Simulation summary

Stillinger-Weber (force field) predicts that Cd2HgSe2Te (space group P3m1) has a bulk modulus B0 of 48 GPa. DFT (r2SCAN) gives GaAl₂P₃ (space group P3m1) a bulk modulus B0 of 90 GPa. DFT (r2SCAN) predicts that NbP (space group I4₁md) has a bulk modulus B0 of 195 GPa. In the lab, NbP (I41md) shows a bulk modulus of 207 GPa (synchrotron XRD in a diamond anvil cell). DFT (r2SCAN) predicts that TiAg (space group Pm-3m) has a bulk modulus B0 of 116 GPa. DFT (PBEsol) predicts that EuPtAl₂ (space group R3m) has a bulk modulus B0 of 72 GPa. PET-OMAD-S (machine-learned potential) predicts that NbZr₂Ru₄Ge₂Si₂ (space group Immm) has a bulk modulus B0 of 190 GPa. DFT (PBEsol) gives LiZrCoSi (space group F4̄3m) (fixed LiZrIrSi cell) a bulk modulus B0 of 89 GPa. PET-MAD-S 1.6 (machine-learned potential) gives Ba₇Sb₃N₂ (space group I4/mmm) a bulk modulus B0 of 37 GPa. DFT (PBEsol) gives CuAl₃P₂Se₂ (space group P4̄m2) a bulk modulus B0 of 79 GPa. MACE-MPA-0 (machine-learned potential) gives Fe3Cd2B2 (space group Cmmm) a bulk modulus B0 of 116 GPa. MACE-MPA-0 (machine-learned potential) gives Zr4Ti2MoBi (space group Amm2) a bulk modulus B0 of 107 GPa. DFT (r2SCAN) predicts that RaMgPH (space group P3m1) has a bulk modulus B0 of 43 GPa. EAM (force field) gives NiPt2Cu4 (space group R3m) a bulk modulus B0 of 152 GPa. r2SCAN+D3(BJ) predicts that P2S2Se (space group R-3m) has a bulk modulus B0 of 46 GPa. rev-vdW-DF2 gives CdClI (space group P2₁/m) a bulk modulus B0 of 16 GPa. DFT (r2SCAN) predicts that Sc₂Ir₃PdSi₄ (space group P4̄m2) (fixed La₂Ir₃PdSi₄ cell) has a bulk modulus B0 of 99 GPa. SevenNet-0 (machine-learned potential) predicts that hcp Co (space group P6₃/mmc) has a bulk modulus B0 of 77 GPa. In experiments on it, the bulk modulus is 191.4 GPa (isothermal). MACE-MPA-0 (machine-learned potential) gives CuInGe₂O₆ (space group R3) a bulk modulus B0 of 134 GPa. DFT (r2SCAN) predicts that CeNiSi (space group P63/mmc) has a bulk modulus B0 of 110 GPa. MACE-MPA-0 (machine-learned potential) gives CaMgTl₂Al (space group I4̄m2) a bulk modulus B0 of 37 GPa. DFT (PBEsol) gives IrAg₇ (space group Fm3̄m) (fixed IrPd₇ cell) a bulk modulus B0 of 259 GPa. DFT (PBEsol) predicts that Al₂B₂P₃N (space group P3m1) has a bulk modulus B0 of 136 GPa. DFT (PBEsol) predicts that YSc₄N₅ (space group I4/m) has a bulk modulus B0 of 200 GPa. PET-OMat-S (machine-learned potential) gives LaCo2Ga2 (space group P4/nmm) a bulk modulus B0 of 100 GPa. r2SCAN+D3(BJ) gives SnSSe (space group P2) a bulk modulus B0 of 24 GPa. DFT-LDA predicts that ScSiSe₃ (space group P3̄1m) has a bulk modulus B0 of 33 GPa. DFT (PBEsol) gives PuB₆ (space group P4/mmm) a bulk modulus B0 of 177 GPa. PET-OMat-S (machine-learned potential) predicts that AgCu₂Sn₄ (space group R3̄m) has a bulk modulus B0 of 60 GPa. DFT (PBEsol) predicts that AgCu₇ (space group Fm3̄m) has a bulk modulus B0 of 157 GPa. PET-OMat-S (machine-learned potential) predicts that Ta₈In (space group I4/mmm) has a bulk modulus B0 of 168 GPa. DFT (r2SCAN) gives Yb₂PdAuSb₂ (space group P4̄m2) a bulk modulus B0 of 78 GPa. PET-OMAD-S (machine-learned potential) predicts that Cu₂SnSiP₄ (space group I4̄) has a bulk modulus B0 of 89 GPa.